{"compound": "HfAl6Ga4Pb3O20", "space_group": "C2/m, no. 12", "method": "r²SCAN", "shear modulus of elasticity [GPa]": 57, "Young modulus [GPa]": 147}
{"compound": "TiNbN2", "space_group": "P63/mmc", "method": "GGA-PBEsol", "enthalpy of formation [eV/atom]": -1.6}
{"compound": "Cd2Pt5Ti", "space_group": "P4/mmm, no. 123", "method": "r²SCAN", "ΔE vs. competing phases [meV per atom]": 15, "electronic density of states at the Fermi level N(EF) [per eV per atom]": 0.27}
{"compound": "Hf3LiN4", "space_group": "Pm-3m, no. 221", "method": "r²SCAN", "absolute reflectance anisotropy between polarizations at 555 nm [points]": 0}
{"compound": "bismuth pyrotitanate (Bi2Ti2O7)", "space_group": "P21, no. 4", "method": "r2SCANh", "static relative permittivity": 66, "experimental value": "Bi2Ti2O7 (Fd-3m): static permittivity 104"}
{"compound": "Nb12Ta6Bi4O13", "space_group": "P4/mmm, no. 123", "system": "gap: HSE06", "method": "r2SCAN, with independent particles", "thickness for OD 3 at 193 nm [nm]": 53, "optical constant n of the film at a wavelength of 193 nm": 1.66, "film extinction coefficient at 193 nm": 2.04}
{"compound": "Bi2Te3-type indium sesquitelluride", "method": "rev-vdW-DF2", "volume per atom [Å^3/atom]": 31, "experimental value": "In2Te3 (F-43m): volume 35.18 Å³/atom (diffraction)"}
{"compound": "LaNbO6Te", "space_group": "P-1, no. 2", "method": "HSE", "theoretical energy band gap [eV]": 4.9}
{"compound": "zinc gallium oxide spinel", "method": "G0W0@r2SCAN", "lowest direct Eg^QP (G0W0 from r2SCAN) [eV]": 5.23, "difference between the direct and fundamental band gaps (G0W0 from r2SCAN) [eV]": 0.25}
{"compound": "BaSn2Te3", "space_group": "P-3m1", "method": "r2SCAN+rVV10", "volume per atom [Å^3/atom]": 36}
{"compound": "ordered Ba0.2Sr0.8O", "space_group": "C2/m, no. 12", "method": "r²SCAN", "volume per atom [Å^3/atom]": 18}
{"compound": "AlZn2Hf", "space_group": "P4/mmm, no. 123", "method": "GGA-PBEsol", "magnetic moment [μB per atom]": 0.0}
{"compound": "B2 RuSc", "method": "r²SCAN", "density [g/cm³]": 7.45, "ΔE vs. competing phases [meV per atom]": -34, "cohesion energy [eV/atom]": 5.72, "electronic density of states at the Fermi level N(EF) [per eV per atom]": 0.76, "experimental value": "density 7.4 g/cm³ (B2)"}
{"compound": "Pt2MgCuO6", "space_group": "Cmmm, no. 65", "method": "r2SCAN+U", "highest magnetic moment on any atom [Bohr magnetons]": 0.60, "μ_0M_s [T]": 0.00, "E(lowest non-FM order) − E(FM) [meV per magnetic atom]": -3}
{"compound": "InAs2O6", "space_group": "P-31m, no. 162", "method": "r2SCAN+rVV10", "degree of current spin polarization (negative when minority-spin dominated) [%]": 0.00, "vF (rms) [10⁵ m/s]": 4.21, "smallest principal plasma frequency [eV]": 1.78, "product of bulk resistivity and electron mean free path [10⁻¹⁶ Ω m²]": 29.9, "ρλ figure of merit along the optimum axis [10⁻¹⁶ Ω m²]": 24.5, "product of bulk resistivity and mean free path along the least favourable axis [10⁻¹⁶ Ω m²]": 53.6}
{"compound": "GaCoMo", "space_group": "F-43m, no. 216", "method": "r²SCAN", "density [g/cm³]": 8.58, "ΔE vs. competing phases [meV per atom]": 86, "cohesion energy [eV/atom]": 4.48}
{"compound": "Sr2NiIr2", "space_group": "Immm", "method": "r2SCAN, with independent particles", "film extinction coefficient at 193 nm": 1.58, "optical constant n of the film at a wavelength of 193 nm": 1.18}
{"compound": "Sc2CuN", "space_group": "P4/nmm", "method": "r²SCAN", "volume per atom [Å^3/atom]": 14}
{"compound": "PtNi6O8", "space_group": "Fm-3m, no. 225", "system": "temperature: 300", "method": "r2SCAN+U", "remark": "without scattering by spins", "phonon thermal conductivity κph in the direction where it is highest, from the Boltzmann equation with r2SCAN+U at 300 K [W/m-K]": 17.22, "κl,avg (300 K, isotopically pure, BTE, r²SCAN+U) [W/m-K]": 17.45, "BTE-calculated LTC along the a axis at 300 K using r2SCAN+U [W/m-K]": 17.22, "b-axis κL at 300 K from the phonon BTE with r2SCAN+U [W/m-K]": 17.22, "κL along c at 300 K (r2SCAN+U, phonon BTE) [W/m-K]": 17.22}
{"compound": "RuI2", "space_group": "P-3m1", "method": "r2SCAN+rVV10", "shear modulus of elasticity [GPa]": 20, "Young modulus [GPa]": 50}
{"compound": "Ta3CuO8", "space_group": "P21/c, no. 14", "method": "r²SCAN", "enthalpy of formation [eV/atom]": -2.8}
{"compound": "LaAsSe", "space_group": "Pnma, no. 62", "method": "HSE", "theoretical energy band gap [eV]": 0.9}
{"compound": "tungstia (WO3)", "space_group": "P212121, no. 19", "method": "r²SCAN", "magnetic moment [μB per atom]": 0.0}
{"compound": "Al5Mn3(112) slab", "space_group": "I4/mmm, no. 139", "method": "r²SCAN", "vacuum work function [eV]": 4.2}